{"formula": "Rb3AuSn4", "sg": "Pmmn", "xc": "r2SCAN meta-GGA", "volume [Å³ per atom]": 40}
{"formula": "potassium hexabromoselenate(IV)", "sg": "Fm-3m", "xc": "r2SCAN+rVV10", "volume [Å³ per atom]": 31, "experiment": "volume = 30.91 Å³/atom (diffraction)"}
{"formula": "Ta4MnB5", "sg": "Cmcm", "case": "compare: mixture", "xc": "PBE against the same mixture", "energy in PBE above the mixture of its competing phases [meV per atom]": 33}
{"formula": "MnV3O2(OH)9·H2O", "sg": "P1", "xc": "r2SCAN+U+rVV10", "calculated least direct gap [eV]": 0.53}
{"formula": "TlY2Cl7", "sg": "R3", "xc": "HSE06 hybrid DFT", "magnetic moment [μB per atom]": 0.0}
{"formula": "CuNBr", "sg": "Cmce", "xc": "r2SCAN+rVV10", "volume [Å³ per atom]": 20}
{"formula": "Zr4Al11", "sg": "I4/mmm", "xc": "r2SCAN meta-GGA", "magnetic moment [μB per atom]": 0.0}
{"formula": "cubic cesium calcium tribromide", "xc": "r2SCAN+rVV10", "volume [Å³ per atom]": 36}
{"formula": "TiTa2Os4IrB2", "sg": "P4/mbm", "xc": "DFT (PBE)", "magnetic moment [μB per atom]": 0.0}
{"formula": "K3CaMgSbO6", "sg": "C2", "xc": "r2SCAN meta-GGA", "formation energy [eV per atom]": -2.2}
{"formula": "BiMg2AlS5", "sg": "P3m1", "xc": "a fit to the RPA's screening (on r2SCAN's bands)", "inverse range of the screening [Å⁻¹]": 1.22}
{"formula": "La2Nb4O13", "sg": "I4/mmm", "xc": "the learned potential PET-MAD, at its own relaxed structure and not DFT's", "volume in a learned potential, at its own relaxed structure [Å³ per atom]": 12.98, "formation energy in a learned potential, at its own relaxed structures [eV per atom]": -3.149, "energy above rivals in a learned potential, at its own relaxed structures [meV per atom]": 81}
{"formula": "(C4H8S2)(Br2)", "sg": "P-1", "xc": "r2SCAN+D4", "calculated band gap [eV]": 1.6}
{"formula": "CaMgZnN2", "sg": "P3m1", "xc": "BEEF-vdW", "magnetic moment [μB per atom]": 0.0}
{"formula": "MnP-type vanadium monoarsenide", "case": "no spin", "xc": "r2SCAN meta-GGA", "formation energy [eV per atom]": -0.6}
{"formula": "HgSnF8", "sg": "P-1", "xc": "optB86b-vdW", "magnetic moment [μB per atom]": 0.0}
{"formula": "Rb(HF)F·H2O", "sg": "P2_1", "xc": "DD-r2SCANH with spin-orbit coupling", "excess of the least direct gap over the band gap by DD-r2SCANH [eV]": 0.00}
{"formula": "LiLuO2", "sg": "I4_1/amd", "xc": "HSEsol", "magnetic moment [μB per atom]": 0.0}
{"formula": "Sn2SeS", "sg": "Pmn2_1", "xc": "r2SCAN+rVV10", "volume [Å³ per atom]": 26}
{"formula": "CaAg4SnTe4", "sg": "P2/m", "xc": "HSEsol", "calculated least direct gap [eV]": 1.48, "density [g/cm³]": 6.86, "energy above competing phases [meV/atom]": 5}
{"formula": "CrB-type ThIr", "xc": "r2SCAN meta-GGA", "volume [Å³ per atom]": 23}
{"formula": "Rb2PaTaSe6", "sg": "P-6m2", "xc": "r2SCAN meta-GGA", "magnetic moment [μB per atom]": 0.0}
{"formula": "Rb2K2OF2", "sg": "Cmmm", "xc": "r2SCAN meta-GGA", "volume [Å³ per atom]": 24}
{"formula": "Cs2GeSi", "sg": "C2/c", "case": "no spin", "xc": "r2SCAN meta-GGA", "formation energy [eV per atom]": -0.2}
{"formula": "NaBaInP2", "sg": "P21/c", "xc": "DFT (PBE)", "density [g/cm³]": 4.07, "energy above competing phases [meV/atom]": -32, "cohesive energy [eV/atom]": 3.14}
{"formula": "BiAsBr5Cl", "sg": "P-1", "xc": "PBE+D3", "volume [Å³ per atom]": 32}
{"formula": "cadmium hydroxide chloride", "sg": "P6_3mc", "xc": "r2SCAN+rVV10", "magnetic moment [μB per atom]": 0.0}
{"formula": "BiTaO4", "sg": "Cmc21", "xc": "r2SCANh", "calculated least direct gap [eV]": 4.31, "density [g/cm³]": 9.11, "energy above competing phases [meV/atom]": 25, "experiment": "BiTaO4 (P-1): band gap = 2.77 eV (powder, UV-visible diffuse reflectance); BiTaO4 (phase not stated): density = 9.149 g/cm³ (from XRD lattice parameters)"}
{"formula": "CsCuZnTe2", "sg": "I-4m2", "xc": "DFT (PBE)", "magnetic moment [μB per atom]": 0.0}
{"formula": "MnSnI4", "sg": "C2/m", "xc": "r2SCAN+U+rVV10", "density [g/cm³]": 5.02, "energy above competing phases [meV/atom]": 16}
{"formula": "NbIn7S2", "sg": "P-6m2", "xc": "r2SCAN+rVV10", "density [g/cm³]": 6.72, "cohesive energy [eV/atom]": 3.56, "states at Fermi level [per eV per atom]": 0.32}
{"formula": "MgFe3Co3P4", "sg": "P-6m2", "xc": "r2SCAN meta-GGA", "volume [Å³ per atom]": 11}